crystal, symmetry, system, functional, remark, result, measured
Ga4N3As, P3m1, +3% uniaxial strain along [1-100], MVS, -, calculated band gap E_g 0.00 eV, -
Ga3Sc5N8, Immm, -, r2SCAN meta-GGA, -, harmonic average of the effective mass of holes over crystal directions 0.411 mₑ, -
gallium(III) selenide, I41md, -1.2% biaxial strain in the (001) plane, DFT-LDA, -, volume 26.5 Å³ per atom, unstrained Ga2Se3 (Cc): volume 24.56 Å³/atom (diffraction)
MoNb5, Cmmm, -, DFT-LDA, -, volume 16.7 Å³ per atom, -
Cd4SSe2Te, Cmmm, -, HSE06 hybrid DFT, -, enthalpy of formation -0.54 eV/atom, -
Pb2CaBr6, C2/m, -, vdW-DF-C09, -, enthalpy of formation -1.80 eV/atom, -
ZrCu2P2, P-3m1, on the lattice of Cu2ZrAs2, DFT-LDA, without LO-TO splitting, ω_max(Γ) 301 cm^-1, -
Ga2In2Sb3As, C2, -, PET-MAD-S 1.6 (machine-learned potential), -, incompressibility 48 GPa, -
TaGa2AsO8, Cmmm, -, HSE06 hybrid DFT, -, calculated band gap E_g 2.90 eV, -
La2Cu2GeSn, P-6m2, -, DFT (PBEsol), -, N(E) within ~0.2 eV of E_F 0.406 states/eV per atom; polycrystalline shear modulus in the Voigt-Reuss-Hill approximation 44.50 GPa; Young's modulus (Voigt–Reuss–Hill average) 112.4 GPa; unscreened plasma energy in the basal plane 2.685 eV; in-plane ρ_0 × λ (⊥ c) 34.35 10⁻¹⁶ Ω m²; Poisson's ratio ν_H in the Hill approximation 0.262, -
R-niobium(V) oxide, -, -3% uniaxial strain along [001], PET-OMat-S (machine-learned potential), -, lowest zone-centre optic mode frequency (negative when imaginary) 74.83 cm^-1, -
Rh5Cr, Cmmm, -, r2SCAN meta-GGA, -, enthalpy of formation -0.10 eV/atom, -
PtTiSr, P4/nmm, on the lattice of SrHfPt, LAK, -, calculated band gap E_g 0.00 eV, -
NiPtIrTi, Pmmm, -, r2SCAN meta-GGA, -, lowest zone-centre optic mode frequency (negative when imaginary) 112.8 cm^-1, -
Zn3Hg3S5Se, P3m1, -, r2SCAN meta-GGA, doubtful: two programs disagree under PBEsol, volume 23.2 Å³ per atom, -
tantalum nitride, P-62m, -, HISS, -, volume 11.2 Å³ per atom, volume 11.34 Å³/atom (diffraction)